First-principles data

Crystal & Space group & Case & Functional & Remark & Result & expt. \\
\hline
VTaCSi & P3̄m1 & N_C (next to 6 V), 1 out of 8 & r2SCAN & - & length of lattice vector a 3.082 angstrom; c 12.12 angstrom; mean dopant-site bond length (CN = 6) 2.064 angstrom; change in average atomic volume -0.140 % & - \\
TaNbCAs & P-3m1 & Sn substituting for As, 1 in 8 & r2SCAN & - & length of lattice vector a 3.336 angstrom; c 12.01 angstrom; mean dopant-site bond length (CN = 6) 2.776 angstrom; change in average atomic volume 1.287 % & - \\
ScHfZn₂ & P4/mmm & - & r2SCAN & - & length of lattice vector a 3.272 angstrom; c 6.723 angstrom & - \\
La4P3F & Cmmm & Se substituting for P (site 2 of 2), 1 in 12 & r2SCAN & doubtful: the cells may differ in a second way, such as a distortion that only some of them made, so their differences needn't come from the stated change & length of lattice vector a 8.426 angstrom; cell length b 11.79 angstrom; c 4.238 angstrom; mean dopant-site bond length (CN = 6) 3.036 angstrom; change in average atomic volume 1.823 % & - \\
CZTSe (Cu₂ZnSnSe₄) & Fmm2 & - & r2SCAN & - & length of lattice vector a 8.051 angstrom; cell length b 8.053 angstrom; c 11.42 angstrom; density ρ 5.628 g/cm³; mean nearest-neighbour distance 2.439 angstrom; mean Sn–neighbor distance (4 nearest neighbors) 2.586 angstrom & Cu2ZnSnSe4 (I-4): density = 5.67 g/cm³ \\
In₂GaSe₂S & P3m1 & P_Se (site 2 of 4), 1 out of 16 & r2SCAN+D3(BJ) & - & length of lattice vector a 3.892 angstrom; c 24.36 angstrom; mean dopant-site bond length (CN = 3) 2.479 angstrom; change in average atomic volume -0.535 % & - \\
TiNbZn4 & F-43m & - & r2SCAN & - & length of lattice vector a 7.063 angstrom & - \\
SrIrRh₂In₄ & C2/m & - & r2SCAN & - & length of lattice vector a 7.790 angstrom; cell length b 4.493 angstrom; c 10.19 angstrom; density ρ 9.101 g/cm³; mean nearest-neighbour distance 2.823 angstrom; mean Sr–neighbor distance (6 nearest neighbors) 3.372 angstrom & - \\
niobium gallium carbide MAX phase & - & Ge_Ga, 1 out of 8 & r2SCAN & - & length of lattice vector a 3.147 angstrom; c 13.47 angstrom; mean dopant-site bond length (CN = 12) 2.973 angstrom; change in average atomic volume -0.096 % & - \\
In₈P₃As₅ & P3m1 & Hg_In (site 3 of 8), 1 out of 24 & r2SCAN & - & length of lattice vector a 4.248 angstrom; c 28.05 angstrom; mean dopant-site bond length (CN = 4) 2.627 angstrom; change in average atomic volume -0.090 % & - \\
AuAg₂ & Immm & - & r2SCAN & - & length of lattice vector a 2.878 angstrom; cell length b 4.168 angstrom; c 8.666 angstrom & - \\
Y2AuZn & P4/mmm & - & r2SCAN & - & length of lattice vector a 3.595 angstrom; c 7.047 angstrom & - \\
Sc₄InAlN₆ & P2/m & Ga_Al, 1 out of 4 & r2SCAN & - & length of lattice vector a 5.499 angstrom; cell length b 3.173 angstrom; c 7.663 angstrom; mean dopant-site bond length (CN = 6) 2.205 angstrom; change in average atomic volume 0.398 % & - \\
Ca₄Sn₂N & I4₁/amd & O_N, 1 out of 4 & r2SCAN & - & length of lattice vector a 4.848 angstrom; c 29.15 angstrom; mean dopant-site bond length (CN = 6) 2.438 angstrom; change in average atomic volume -0.381 % & - \\
silver(I) fluoride (AgF) & P6₃/mmc & Mg_Ag, 1 out of 18 & r2SCAN & - & length of lattice vector a 3.193 angstrom; c 6.400 angstrom; mean dopant-site bond length (CN = 6) 2.036 angstrom; change in average atomic volume -0.293 % & - \\
Cd₂HgZn₂S₅ & Cm & - & HSE06 & - & length of lattice vector a 13.34 angstrom; cell length b 4.017 angstrom; c 9.905 angstrom; density ρ 5.130 g/cm³; mean nearest-neighbour distance 2.430 angstrom; angle between the a and c axes of the conventional cell 119.1 deg & - \\
tetragonal perovskite BTO & - & - & PBEsol & - & length of lattice vector a 3.959 angstrom; c 4.037 angstrom & a = 3.98, c = 4.01 Å (tetragonal perovskite, 298 K) \\
CaMg₆Y & P4/mmm & - & r2SCAN & - & length of lattice vector a 6.703 angstrom; c 4.649 angstrom & - \\
BaAg2Ge2 & I4/mmm & - & r2SCAN & - & length of lattice vector a 4.630 angstrom; c 10.72 angstrom; density ρ 7.199 g/cm³; mean nearest-neighbour distance 2.792 angstrom; shortest interatomic distance d_min 2.508 angstrom & a = 4.58, c = 10.69 Å (diffraction) \\
Ni3Sn-type Ti₃In & - & Sn_Ti, 1 out of 18 & r2SCAN & - & length of lattice vector a 5.946 angstrom; c 4.792 angstrom; mean dopant-site bond length (CN = 12) 2.982 angstrom; change in average atomic volume 1.218 % & - \\
YSc₆N₇ & Immm & C_N (site 2 of 4), 14.3% C doping & r2SCAN & - & length of lattice vector a 3.225 angstrom; cell length b 4.556 angstrom; c 22.91 angstrom; mean dopant-site bond length (CN = 6) 2.368 angstrom; change in average atomic volume 1.308 % & - \\
Mg₄CdTe₅ & R3m & - & HSE06 & - & length of lattice vector a 7.940 angstrom; cell length b 4.584 angstrom; c 18.87 angstrom & - \\
VCrFe₂ & F4̄3m & Ru_Fe (next to 4 Cr and 4 Fe), 25% Ru doping & PBEsol & - & length of lattice vector a 5.717 angstrom; mean dopant-site bond length (CN = 8) 2.500 angstrom; change in average atomic volume 4.591 % & - \\
ZnS & Cm & Re substituting for Zn (site 3 of 5), 1 in 15 & PBEsol & - & length of lattice vector a 6.520 angstrom; cell length b 3.809 angstrom; c 15.60 angstrom; mean dopant-site bond length (CN = 4) 2.282 angstrom; change in average atomic volume 0.063 % & - \\
WAl12 & Im-3 & Li substituting for Al, 1 in 48 & r2SCAN & - & length of lattice vector a 7.543 angstrom; mean dopant-site bond length (CN = 11) 2.820 angstrom; change in average atomic volume 0.162 % & - \\
Ra2ZrO4 & I4/mmm & - & r2SCAN & - & length of lattice vector a 4.239 angstrom; c 13.93 angstrom & - \\
Mg₅Ag₂Zn & Pbam & Cd_Zn, 1 out of 4 & r2SCAN & - & length of lattice vector a 5.883 angstrom; cell length b 11.23 angstrom; c 4.617 angstrom; mean dopant-site bond length (CN = 8) 2.894 angstrom; change in average atomic volume 1.128 % & - \\
LaAuZnAs2 & P3m1 & - & r2SCAN & - & length of lattice vector a 4.344 angstrom; c 6.979 angstrom & - \\
Ti₃TaGa₂C₂ & P3m1 & Cl_C (next to 6 Ti), 1 out of 8 & r2SCAN & - & length of lattice vector a 3.097 angstrom; c 13.44 angstrom; mean dopant-site bond length (CN = 6) 2.289 angstrom; change in average atomic volume 1.810 % & - \\
ScAg₃As₂O₈ & C2/m & - & HSE06 & - & length of lattice vector a 9.105 angstrom; cell length b 5.784 angstrom; c 7.253 angstrom; density ρ 5.635 g/cm³; mean nearest-neighbour distance 1.842 angstrom; angle between the a and c axes of the conventional cell 94.15 deg & - \\
Ag3Cu4 & R3 & Li substituting for Cu (site 1 of 2), 12.5% Li & r2SCAN & - & length of lattice vector a 7.169 angstrom; c 6.674 angstrom; mean dopant-site bond length (CN = 12) 2.726 angstrom; change in average atomic volume 0.695 % & - \\
Ba₃Zn₂Sn₂ & C2/m & Al_Zn, 1 out of 8 & r2SCAN & - & length of lattice vector a 12.64 angstrom; cell length b 5.055 angstrom; c 8.366 angstrom; mean dopant-site bond length (CN = 3) 2.765 angstrom; change in average atomic volume 0.438 % & - \\